{"compound": "tetragonal potassium tetrafluoroiodate", "space_group": "I4/mcm, No. 140", "method": "r²SCAN", "volume [Å3/atom]": 18.8}
{"compound": "orthorhombic ZrNbTi2Si4", "space_group": "Pmm2, No. 25", "method": "r²SCAN", "formation energy per atom [eV per atom]": -0.47}
{"compound": "cubic CaLaCo2O6", "space_group": "Fm-3m, No. 225", "method": "PBE+U", "DOS near EF (about ±0.2 eV) [states/eV per atom]": 0.824, "spin polarization near EF [%]": -81.56, "largest on-site spin moment [μ_B]": 1.856}
{"compound": "In6PAs5", "space_group": "P3m1", "method": "MACE-MPA-0 (machine-learned potential)", "remark": "without LO-TO splitting", "ω_max(Γ) [cm⁻¹]": 304}
{"compound": "Na2ZnVO4", "space_group": "P-6m2", "method": "PBE", "formation energy per atom [eV per atom]": -1.65}
{"compound": "orthorhombic BeCo2O3", "space_group": "Imm2, No. 44", "system": "(001) plane strained biaxially by -2%", "method": "AM05", "total magnetic moment per atom [μB/atom]": 0.00}
{"compound": "tetragonal AlBiO4", "space_group": "P-421m, No. 113", "method": "HSE06", "calculated E_gap [eV]": 1.95}
{"compound": "CdSn3O4", "space_group": "Pmm2", "method": "PBE+D3(BJ)", "remark": "doubtful", "DOS near EF (about ±0.2 eV) [states/eV per atom]": 0.069}
{"compound": "pyrite-type ruthenium diselenide", "method": "r2SCAN+D3(BJ)-ATM", "isotropic shear modulus μ (Hill approximation) [GPa]": 105.7, "polycrystalline Young's modulus (Hill) [GPa]": 258.1, "elastic stiffness constant C11 [GPa]": 344.3, "elastic stiffness constant C12 [GPa]": 59.01, "elastic stiffness constant C44 [GPa]": 86.33}
{"compound": "orthorhombic B2Al2P3As", "space_group": "Amm2, No. 38", "method": "PBE", "formation energy per atom [eV per atom]": -0.20}
{"compound": "rhombohedral W4Re", "space_group": "R-3m, No. 166", "method": "rev-vdW-DF2", "volume [Å3/atom]": 15.7}
{"compound": "w-BN", "space_group": "P63mc", "system": "-3% uniaxial strain along [0001]", "method": "r²SCAN", "lowest ω_opt(Γ) (< 0 if imaginary) [cm⁻¹]": 489.5, "⟨ε∞⟩": 4.431, "experiment": "unstrained BN (zincblende, F-43m): electronic permittivity = 4.46 (300 K)"}
{"compound": "AuGaSSe", "system": "sheet", "method": "PBE", "DOS near EF (about ±0.2 eV) [states/eV per atom]": 0.633}
{"compound": "hexagonal TaNbTe4", "space_group": "P-6m2, No. 187", "system": "(0001) plane strained biaxially by +1%", "method": "rev-vdW-DF2", "DOS near EF (about ±0.2 eV) [states/eV per atom]": 0.989, "strain energy [meV/atom]": 2.012, "⟨σ∥⟩ (tension positive) [GPa]": 1.161}
{"compound": "ZrS2", "system": "sheet, +4% uniaxial strain along a shortest lattice vector", "method": "r²SCAN", "mean nearest-neighbor separation [Å]": 2.558, "vertical distance between the top and bottom atoms [Å]": 2.818, "distance from zirconium to the closest atom in its first coordination shell [Å]": 2.558, "distance from zirconium to the furthest atom in its first coordination sphere [Å]": 2.597, "resulting in-plane strain in the transverse direction [%]": -0.792}
{"compound": "orthorhombic Ag2CuSn", "space_group": "Pmm2, No. 25", "system": "(001) plane strained biaxially by +2%", "method": "PBE", "remark": "doubtful: the k-mesh, or the interpolation on it, may be too coarse", "DOS near EF (about ±0.2 eV) [states/eV per atom]": 0.262}
{"compound": "trigonal Mg3Cd5", "space_group": "P3m1, No. 156", "system": "under uniaxial strain of +3% in the [1-100] direction", "method": "MACE-MPA-0 (machine-learned potential)", "volume [Å3/atom]": 22.7}
{"compound": "Sr2OBr2", "space_group": "Cmmm", "method": "SevenNet-0 (machine-learned potential)", "remark": "without LO-TO splitting", "ω_max(Γ) [cm⁻¹]": 363}
{"compound": "hexagonal Gd2O3", "space_group": "P-3m1", "system": "+0.5% biaxial strain in the (0001) plane", "method": "LDA (VWN)", "remark": "doubtful: it includes the strain energy of another functional's geometry", "strain energy [meV/atom]": 2.599}
{"compound": "cubic RbHgBr3", "space_group": "Pm-3m, No. 221", "method": "PET-OMat-S (machine-learned potential)", "volume [Å3/atom]": 36.0}
{"compound": "trigonal In2GaAs3", "space_group": "P3m1, No. 156", "method": "MACE-MPA-0 (machine-learned potential)", "volume [Å3/atom]": 27.8}
{"compound": "orthorhombic Hf2RuTiO8", "space_group": "C222, No. 21", "method": "LDA", "DOS near EF (about ±0.4 eV) [states/eV per atom]": 0.322, "spin polarization near EF [%]": -59.29, "largest on-site spin moment [μ_B]": 1.300}
{"compound": "orthorhombic zinc metasilicate", "space_group": "Imm2, No. 44", "system": "under uniaxial strain of -1.2% in the [100] direction", "method": "PBEsol", "volume [Å3/atom]": 8.7, "experiment": "unstrained ZnSiO3 (C2/c): volume = 11.05 Å³/atom (diffraction)"}
{"compound": "ZnO", "space_group": "P42/mnm", "system": "+1% uniaxial strain along [001]", "method": "PBE", "length of lattice vector a [Å]": 5.598, "lattice parameter c [Å]": 3.320, "theoretical density [g/cc]": 5.196, "mean nearest-neighbor separation [Å]": 1.974, "distance from zinc to the closest atom in its first coordination shell [Å]": 1.974, "distance from zinc to the furthest atom in its first coordination sphere [Å]": 2.044, "experiment": "unstrained ZnO (zincite, P63mc): density = 5.675 g/cm³ (298 K, theoretical, from X-ray diffraction)"}
{"compound": "cubic titanium carbide", "system": "(001) plane strained biaxially by -0.75%", "method": "PET-OMat-S (machine-learned potential)", "volume [Å3/atom]": 10.1, "experiment": "unstrained TiC (Fm-3m): volume = 10.13 Å³/atom (diffraction)"}
{"compound": "monoclinic ScAu2FeO4", "space_group": "C2/m, No. 12", "system": "(001) plane strained biaxially by +1%", "method": "PBE0", "calculated E_gap [eV]": 2.10}
{"compound": "rhombohedral PbGeSSe", "space_group": "R3m, No. 160", "method": "mBJ", "calculated direct band gap [eV]": 0.537}
{"compound": "orthorhombic In4GaP2As3", "space_group": "Imm2, No. 44", "system": "(100) plane strained biaxially by +2%", "method": "PBEsol", "volume [Å3/atom]": 27.2}
{"compound": "tetragonal Cs2Pb2Cl3Br3", "space_group": "P-4m2, No. 115", "system": "(001) plane strained biaxially by +3%", "method": "PBEsol", "calculated E_gap [eV]": 1.92, "experiment": "unstrained CsPbBr1.5Cl1.5 (alloy, Pnma): band gap = 2.6 eV (diffuse reflectance)"}
{"compound": "trigonal HfZrMoN3", "space_group": "P3m1, No. 156", "system": "(0001) plane strained biaxially by +1.2%", "method": "LDA", "ε⊥ (normal to the (0001) plane) [%]": -0.912}
{"compound": "monoclinic CuCr2S2Te2", "space_group": "Cm, No. 8", "method": "MACE-MPA-0 (machine-learned potential)", "volume [Å3/atom]": 20.9}
{"compound": "tetragonal YBi2O4Cl", "space_group": "P4/mmm, No. 123", "method": "PBE", "length of lattice vector a [Å]": 3.895, "lattice parameter c [Å]": 9.085, "theoretical density [g/cc]": 7.304, "mean nearest-neighbor separation [Å]": 2.414, "distance from bismuth to the closest atom in its first coordination shell [Å]": 2.250, "distance from bismuth to the furthest atom in its first coordination sphere [Å]": 2.250, "experiment": "a = 3.85, c = 8.884 Å (synchrotron powder XRD)"}